1. orthorhombic ThAu (No. 63): PBEsol (remark: without LO-TO splitting) top zone-centre optical mode 134 cm^-1
2. trigonal YScAl2O6 (No. 164): MACE-MPA-0+D3(BJ) (machine-learned potential) (remark: without LO-TO splitting) top zone-centre optical mode 806 cm^-1
3. cubic indium monosulfide (No. 225): PET-OMat-S (machine-learned potential) (remark: without LO-TO splitting) top zone-centre optical mode 113 cm^-1 [experiment: InS (Pnnm): highest zone-centre phonon 317.6 cm⁻¹ (single crystal, 300 K, Raman scattering)]
4. Li3Al2Bi2 (C2/m): SevenNet-0 (machine-learned potential) (remark: without LO-TO splitting) top zone-centre optical mode 334 cm^-1
5. ordered Ge0.5Sn0.5SSe, atomically thin sheet, -1.2% biaxial strain in its plane: PET-OMAD-S (machine-learned potential) (remark: without LO-TO splitting) top zone-centre optical mode 347 cm^-1
6. rhombohedral ordered AlP0.5As0.5 (No. 160): PBE (remark: without LO-TO splitting) top zone-centre optical mode 411 cm^-1
7. Ca3Cu2FeO6 (P4/mmm): PET-OMat-S (machine-learned potential) (remark: without LO-TO splitting) top zone-centre optical mode 600 cm^-1
8. InVO4 (I41/amd): PBEsol (remark: without LO-TO splitting) top zone-centre optical mode 908 cm^-1 [experiment: InVO4 (Cmcm): highest zone-centre phonon 918 cm⁻¹ (Raman)]
9. Pb2HfSnO6 (I4mm): MACE-MPA-0+D3(BJ) (machine-learned potential) (remark: without LO-TO splitting) top zone-centre optical mode 763 cm^-1
10. tetragonal Sc2PI3 (No. 123): BLYP (remark: without LO-TO splitting) top zone-centre optical mode 234 cm^-1
11. tetragonal Ga2AlNAs2 (No. 119): PET-OMAD-S (machine-learned potential) (remark: without LO-TO splitting) top zone-centre optical mode 452 cm^-1
12. Pt2BeGa (Fm-3m): PBEsol (remark: without LO-TO splitting) top zone-centre optical mode 275 cm^-1
13. hexagonal KSrCO3F (No. 187): r²SCAN (remark: without LO-TO splitting) top zone-centre optical mode 1442 cm^-1
14. rhombohedral ZrVSiN (No. 160): LDA (remark: without LO-TO splitting) top zone-centre optical mode 591 cm^-1
15. tetragonal Li2Pb5 (No. 127): PET-OMAD-S (machine-learned potential) (remark: without LO-TO splitting) top zone-centre optical mode 245 cm^-1
16. monoclinic gallium niobate (No. 14): SevenNet-l3i5 (machine-learned potential) (remark: without LO-TO splitting) top zone-centre optical mode 711 cm^-1
17. monoclinic InGa2Al3P6 (No. 8): SevenNet-l3i5 (machine-learned potential) (remark: without LO-TO splitting) top zone-centre optical mode 409 cm^-1
18. hexagonal sodium arsenide (No. 194): PBE (remark: without LO-TO splitting) top zone-centre optical mode 215 cm^-1
19. tetragonal cupric oxide (No. 131), +2% uniaxial strain along [110], other dimensions held: AM05 (remark: without LO-TO splitting) top zone-centre optical mode 539 cm^-1 [experiment: unstrained CuO (monoclinic (tenorite), C2/c): highest zone-centre phonon 625 cm⁻¹ (powder, 300 K, Raman spectroscopy)]
20. cubic silver oxide: PET-OMat-S (machine-learned potential) (remark: without LO-TO splitting) top zone-centre optical mode 515 cm^-1 [experiment: highest zone-centre phonon 540 cm⁻¹ (powder, 300 K, far-infrared absorption)]
21. hexagonal NbMoS4 (No. 187), +3% biaxial strain in the (0001) plane: LDA (remark: without LO-TO splitting) top zone-centre optical mode 423 cm^-1
22. alpha-quartz germanium dioxide (No. 154): PBE (remark: without LO-TO splitting) top zone-centre optical mode 857 cm^-1 [experiment: highest zone-centre phonon 960 cm⁻¹ (Raman)]
23. gamma-gallium selenide (No. 160): SevenNet-0+D3(BJ) (machine-learned potential) (remark: without LO-TO splitting) top zone-centre optical mode 285 cm^-1 [experiment: highest zone-centre phonon 307.4 cm⁻¹ (γ, single crystal, 298 K, A1 mode, Raman scattering)]
24. cubic yttrium dialuminide (No. 227), at 1 GPa: MACE-MPA-0 (machine-learned potential) (remark: without LO-TO splitting) top zone-centre optical mode 331 cm^-1
25. trigonal HfZrCN (No. 156): PBEsol (remark: without LO-TO splitting) top zone-centre optical mode 702 cm^-1
26. brookite (titanium dioxide), +3% biaxial strain in the (100) plane: SevenNet-0 (machine-learned potential) (remark: without LO-TO splitting) top zone-centre optical mode 781 cm^-1 [experiment: unstrained TiO2 (rutile, P42/mnm): highest zone-centre phonon 826 cm⁻¹ (single crystal, B2g mode)]
27. monoclinic ordered Hg0.25Zn0.75Se0.5Te0.5 (No. 6): Stillinger-Weber (force field) (remark: without LO-TO splitting) top zone-centre optical mode 319 cm^-1
28. rhombohedral GaAlO3 (No. 161), at 2.5 GPa: PBEsol (remark: without LO-TO splitting) top zone-centre optical mode 713 cm^-1
29. hexagonal close-packed silver, -3% biaxial strain in the (0001) plane, other dimensions held: SCC-DFTB (tight binding) (remark: without LO-TO splitting) top zone-centre optical mode 111 cm^-1
30. trigonal ordered Ga0.5Al0.5As0.5Sb0.5 (No. 156), +1% biaxial strain in the (0001) plane: PET-OMAD-S (machine-learned potential) (remark: without LO-TO splitting) top zone-centre optical mode 311 cm^-1
31. wurtzite InSb (P63mc), +2.25% shear strain between [0001] and [11-20]: PBE+D3(BJ) (remark: without LO-TO splitting) top zone-centre optical mode 177 cm^-1 [experiment: unstrained InSb (zincblende, F-43m): highest zone-centre phonon 179.6 cm⁻¹ (300 K, polarized micro-Raman)]
32. cubic BaTiO3 (Pm-3m): PET-MAD-S 1.6 (machine-learned potential) (remark: without LO-TO splitting) top zone-centre optical mode 458 cm^-1 [experiment: BaTiO3 (P4mm): highest zone-centre phonon 515 cm⁻¹ (single crystal, Raman)]